PBE+D3(BJ) run on Mo4S5Te2Se in Pm, No. 6 finished: average bond length from Se to its 3 closest atoms = 2.518 Å, average bond length from Te to its 3 closest atoms = 2.704 Å
PBEsol run on InAg(11-20) surface in P3m1, No. 156, 9.4 Å slab finished: E_surf = 0.55 J/m²
PBEsol run on ZnCdGa4O8 in F-43m finished: electron effective mass = 0.21 m0
PBE run on GaIn3As2Sb2 in R3m, No. 160, neutral Va_In (next to 3 As and 1 Sb), supercell size: 32 atoms, reference: pure elements finished: formation enthalpy = 2.62 eV
TPSS run on Al3NP2 in Pm (remark: doubtful: it includes the strain energy of another functional's geometry) finished: formation energy = -0.72 eV per atom
r2SCAN run on LiCl(10-10) surface in P63mc, No. 186, 10.2 Å slab finished: electron affinity = 1.35 eV
PBE run on MgNaBO3 in C2/c, No. 15, Ge_B, 1 in every 6 substituted finished: M_tot per cell = 1 Bohr magnetons, maximum atom-resolved spin moment = 0.309 Bohr magnetons
r2SCAN run on GaBi3Br3 in Pm-3m, No. 221 finished: formation energy = -0.23 eV per atom
WC run on Sn2ZnMgO6 in R3, No. 146, neutral Zn_i, supercell size: 40 atoms, reference: pure elements (remark: doubtful: it includes the strain energy of another functional's geometry) finished: formation enthalpy = 3.01 eV
PBE+D3 run on roquesite (InCuS2) finished: calculated energy gap = 0.00 eV [lab value: band gap = 1.53 eV (chalcopyrite, single crystal, 300 K, spectroscopic ellipsometry)]
r²SCAN+rVV10 run on Sn2SSe2Te in Pm, No. 6, isolated sheet, number of layers: 2 (remark: doubtful) finished: electron affinity = 5.67 eV
PBE run on Be3La2As2P2 in Amm2 finished: electronic density of states near the Fermi level (within about 0.4 eV) = 0.214 states/eV per atom